PET-MAD-S 1.6 (machine-learned potential) gives a (0 1 0) slab of Ga2Al3As4Sb [Imm2] (t_film = 8.2 Å) a surface energy of 0.73 J/m2. r2SCAN meta-GGA predicts that a neutral Cu-on-Si antisite defect (next to 6 Cu and 3 Mg) in MgCuSi [P31m] (27-atom supercell, referenced to the pure elements) has a formation energy of 0.04 eV. r2SCAN meta-GGA gives the (010) surface of TiAu9 [C2/m] (4.0 Å film) a mean distance to the nearest neighbour of 2.678 Å, a distance between the film's outermost nuclei of 3.176 Å and a shortest distance between two atoms of 2.646 Å. SOGGA gives LiLuSe2 [R-3m] a theoretical band gap of 1.30 eV. HSE06 hybrid DFT predicts that Sc2GeS [R-3m] (remark: doubtful: it includes the strain energy of another functional's geometry) has a formation energy of -1.49 eV/atom. DFT (PBEsol) predicts that FeCo2Ni2 [P-1] has a volume of 10.5 Å³/atom. r2SCAN meta-GGA gives RbLiSnCl6 [P312] (remark: doubtful) a hole mass (harmonic mean over directions) of 5.665 m_e. HSE06 hybrid DFT gives Sn-site Ge in Zr3SnN [Cmcm] (1 of 6 replaced) a substitution energy of -0.53 eV. DFT (PBEsol) gives a (1 1 0) slab of TiNiAg [I4mm] (t_film = 11.2 Å) a theoretical band gap of 0.00 eV. sX-LDA gives InAl4P3Sb2 [R3m] a theoretical smallest direct gap of 0.787 eV. r2SCAN+rVV10 predicts that CsCr5S8 [C2/m] (remark: not the ground state) has a largest spin moment on one atom of 2.911 μB. DD-RSH-CAM predicts that S substituting for O (site 1 of 3) in K2SrTa2O7 [I4/mmm] (1 in 14) has a theoretical widest gap near the Fermi level of 3.992 eV and a theoretical gap between filled and empty levels of 3.992 eV. In experiments on K2SrTa2O7 (I4/mmm), the optical gap is 3.8 eV (roughly, at an unstated temperature, by diffuse reflectance, on a powder).